Simulation summary

Li3TaO4 (trilithium tantalate) [C2/m, #12] by mBJ -> computed smallest valence-to-conduction band gap at the same k-point 3.999 eV [experiment: Li3TaO4 (alloy, Fm-3m): smallest direct gap 4.95 eV (diffuse reflectance)]